| Crystal | Space group | System | Functional | Remark | Heat of formation [eV atom⁻¹] | observed |
|---|---|---|---|---|---|---|
| SnTe | - | sheet | LDA | - | -0.1 | - |
| Ge2As2Te5 | P-3m1 | P-3m1 order with 43% unlike pairs | PET-OMat-S (machine-learned potential) | doubtful: it includes the strain energy of another functional's geometry | 0.0 | - |
| Sr2HfNbO6 | P4/mmm | - | GGA-PBE | - | -3.0 | - |
| AgCu3Ni2Sn2 | R3m | - | revPBE | doubtful: it includes the strain energy of another functional's geometry | 0.1 | - |
| In5GaBi6 | P-4m2 | - | GGA-PBEsol | - | 0.0 | - |
| TaTe2 | R-3m | - | PBE+D3(BJ) | - | -0.3 | - |
| MoSTe | P63mc | - | PBE+D3(BJ) | - | -0.6 | - |
| Sn3Si5 | Pm | - | r²SCAN | - | 0.1 | - |
| Rb2BiPb3 | R-3m | - | SevenNet-l3i5 (machine-learned potential) | - | -0.2 | - |
| BaMn2As2 | I4/mmm | magnetic ordering: ferromagnetic | AM05 | doubtful: it includes the strain energy of another functional's geometry | -0.5 | - |
| Mo4S5SeTe2 | P3m1 | - | rev-vdW-DF2 | doubtful: it includes the strain energy of another functional's geometry | -0.7 | - |
| 15R-SiC | - | - | r²SCAN | doubtful: it includes the strain energy of another functional's geometry | -0.4 | formation enthalpy -65.6 kJ/mol, or -0.34 eV/atom (15R, 298 K) |
| W2ZrS6 | P3m1 | - | LDA | doubtful: it includes the strain energy of another functional's geometry | -1.1 | - |
| SrHfO3 | P4/mbm | - | GGA-PBEsol | - | -3.5 | SrHfO3 (Pnma): formation enthalpy -1784 kJ/mol, or -3.697 eV/atom (298 K, Kubaschewski's thermochemical tables) |
| GeZr2TiO8 | C2/m | - | GGA-PBE | doubtful: it includes the strain energy of another functional's geometry | -2.7 | - |
| Sn4Si3C | P3m1 | - | r²SCAN | doubtful: it includes the strain energy of another functional's geometry | 0.5 | - |